Computed values

DFT (PBEsol) gives orthorhombic TiW (space group Cmmm, #65) (-2% (001) biaxial strain) a cell parameter a of 3.076 Å, a unit cell dimension b of 4.417 Å, a lattice parameter c of 4.521 Å, a ρ of 12.53 g/cc, a mean NN distance of 2.691 Å and a smallest first-neighbour distance of tungsten of 2.691 Å.

DFT (PBE) predicts that trigonal Ge5Si7 (space group P3m1, #156) has a cell parameter a of 3.952 Å, a lattice parameter c of 19.36 Å, a ρ of 3.550 g/cc and a mean NN distance of 2.403 Å.

DFT (PBEsol) gives In2Ga3N5 (space group R3m) a cell parameter a of 3.313 Å, a lattice parameter c of 40.97 Å, a ρ of 6.510 g/cc and a mean NN distance of 1.991 Å.

PBE+D3(BJ) predicts that trigonal ZrSn2SSe5 (space group P3m1, #156) has a cell parameter a of 3.779 Å, a lattice parameter c of 17.97 Å, a ρ of 5.645 g/cc and a mean NN distance of 2.679 Å.

DFT (PBEsol) predicts that MgZrH6 (space group R-3m) has a cell parameter a of 3.324 Å, a lattice parameter c of 16.86 Å, a ρ of 3.756 g/cc and a mean NN distance of 1.947 Å.

DFT (PBE) predicts that orthorhombic ordered Na0.25Rb0.75H (space group Pmmm, #47) (uniaxial strain ε = -0.5% along [010]) has a cell parameter a of 4.018 Å, a unit cell dimension b of 5.809 Å, a lattice parameter c of 8.241 Å, a ρ of 2.447 g/cc, a mean NN distance of 2.782 Å and a smallest first-neighbour distance of rubidium of 2.808 Å.

In experiments on NbNO (P21/c), a = 4.97, b = 5.033, c = 5.193 Å (298 K, X-ray diffraction, on the paper's own axes). DFT (PBE) predicts that β-NbNO (uniaxial strain ε = -3% along [001]) has a cell parameter a of 5.020 Å, a unit cell dimension b of 5.092 Å, a lattice parameter c of 5.055 Å, a ρ of 6.408 g/cc, a mean NN distance of 2.015 Å and a smallest first-neighbour distance of niobium of 1.998 Å.

DFT (PBEsol) predicts that orthorhombic FeCoNi (space group Imm2, #44) (uniaxial strain ε = -0.5% along [010]) has a cell parameter a of 2.450 Å, a unit cell dimension b of 3.497 Å, a lattice parameter c of 7.470 Å, a ρ of 9.000 g/cc, a mean NN distance of 2.450 Å and a smallest first-neighbour distance of iron of 2.450 Å.

In the lab, HfO2 (P21/c) shows a = 5.116, b = 5.172, c = 5.295 Å (on the paper's own axes). In the lab, unstrained HfO2 (monoclinic, baddeleyite type, P21/c) shows a density of 10.108 g/cm³ (298 K, X-ray density). DFT (PBE) gives monoclinic HfO2 (space group P21/c) (+3% biaxial strain in the (100) plane) a cell parameter a of 5.057 Å, a unit cell dimension b of 5.374 Å, a lattice parameter c of 5.503 Å, a ρ of 9.486 g/cc and a strain perpendicular to the (100) plane of -2.142 %.

DFT (PBEsol) predicts that monoclinic Sn3GeSi8 (space group Cm, #8) (uniaxial strain ε = -2% along [010]) has a cell parameter a of 15.05 Å, a unit cell dimension b of 3.950 Å, a lattice parameter c of 9.717 Å, a ρ of 3.904 g/cc, a mean NN distance of 2.413 Å and a smallest first-neighbour distance of tin of 2.532 Å.

DFT (PBEsol) gives orthorhombic ScTaO4 (space group Cmc21, #36) (external pressure of 12 GPa) a cell parameter a of 3.692 Å, a unit cell dimension b of 14.77 Å, a lattice parameter c of 5.031 Å, a ρ of 7.020 g/cc, a mean NN distance of 1.925 Å and a smallest first-neighbour distance of oxygen of 1.842 Å.

DFT (PBE) predicts that orthorhombic Ga3Al3P4As2 (space group Pmm2, #25) (uniaxial strain ε = +1% along [010]) has a cell parameter a of 3.950 Å, a unit cell dimension b of 3.991 Å, a lattice parameter c of 16.64 Å, a ρ of 3.568 g/cc, a mean NN distance of 2.409 Å and a smallest first-neighbour distance of gallium of 2.402 Å.